We ran HSE06@PBE on BaSrZr2O6 (Amm2) (+1% uniaxial strain along [001]) and found that its theoretical Eg (direct) is 5.430 eV. We ran B3LYP on PbTiO3 (R3m) and found that its theoretical Eg (direct) is 3.785 eV. We ran DFT-LDA on InGaP₂ (P3m1) (-0.8% uniaxial strain along [0001]) and found that its theoretical Eg (direct) is 0.573 eV. As measured, unstrained InGaP2 (alloy, F-43m) has a band gap of 1.9 eV (295 K). We ran PBE0 on BaSnHf2O6 (P4/mmm) and found that its theoretical Eg (direct) is 4.964 eV.